SiO2, (110) film, about 11 Å thick, with S for the outermost O by HSE06 hybrid DFT → calculated smallest direct gap 4.349 eV
tetragonal Ca3BN3(110) (P4/mmm), film thickness 5.0 Å by HSE06@PBE → calculated smallest direct gap 1.855 eV
Si(111), H-terminated 19.0 Å slab by HSE06 hybrid DFT → calculated smallest direct gap 2.329 eV [experiment: bulk Si (Fd-3m): smallest direct gap 3.4 eV (300 K)]
2H-SnS2 (P-3m1), nanosheet, 1 monolayer by HSE06 hybrid DFT → calculated smallest direct gap 2.719 eV [experiment: bulk SnS2 (P-3m1): smallest direct gap 2.88 eV (optical measurement)]
trigonal AlIn2PAs2(11-20) (P3m1), film thickness 6.3 Å by revPBE → calculated smallest direct gap 0.805 eV
orthorhombic ordered Ge0.25Si0.75(110) (Pmn2_1), H-terminated 10.4 Å slab by DFT (PBEsol) → calculated smallest direct gap 1.501 eV
monoclinic ordered W0.5Mo0.5Se2 (Cm), nanosheet, 2 ML by HSE06@PBE → calculated smallest direct gap 1.869 eV [experiment: bulk W0.5Mo0.5Se2 (alloy, P63/mmc): smallest direct gap 1.6 eV (80 K, reflectance)]
α-HGaO2 (Pnma) by revTPSS → calculated smallest direct gap 3.751 eV [experiment: HGaO2 (Pnma): band gap 4.9 eV (nanostructure, UV-vis absorption)]
hexagonal Na3Sb(0001) (P6_3/mmc), film thickness 9.5 Å by HSE06@PBE → calculated smallest direct gap 1.110 eV [experiment: Na3Sb (hexagonal, Na3As type, P63/mmc): band gap 1.1 eV (n-type)]
ilmenite-type NbNaO3(10-11) (R-3), film thickness 17.7 Å by HSE06@PBE → calculated smallest direct gap 5.938 eV [experiment: bulk NbNaO3 (Pbcm): smallest direct gap 4.45 eV (295 K, spectroscopic ellipsometry)]
alpha-PbO2-type GeO2(100), film thickness 4.3 Å by HSE06@PBE → calculated smallest direct gap 3.963 eV [experiment: bulk GeO2 (rutile, P42/mnm): band gap 4.6 eV (single crystal, spectroscopic ellipsometry)]
trigonal ordered GaTe0.5Se0.5 (P-3m1), nanosheet, 3 ML by PBE0@PBE → calculated smallest direct gap 2.060 eV [experiment: GaTe0.5Se0.5 (alloy, monoclinic, C2/m): band gap 1.8 eV (nanostructure, photoluminescence)]
Na2S, (111)-oriented film, t ≈ 11 Å, outermost Na atoms replaced with Li by HSE06@PBE → calculated smallest direct gap 3.722 eV
MgCdTe2 (P3m1), (11-20) surface, 4.6 Å film by r2SCAN meta-GGA → calculated smallest direct gap 3.055 eV
hexagonal ZnSe(10-10), film thickness 10.4 Å by HSE06@PBE → calculated smallest direct gap 2.737 eV [experiment: bulk ZnSe (wurtzite, P63mc): band gap 2.83 eV]
wurtzite CdTe(10-10), film thickness 4.0 Å by HSE06@PBE → calculated smallest direct gap 2.370 eV [experiment: CdTe (wurtzite, P63mc): band gap 1.53 eV (nanostructure, micro-photoluminescence)]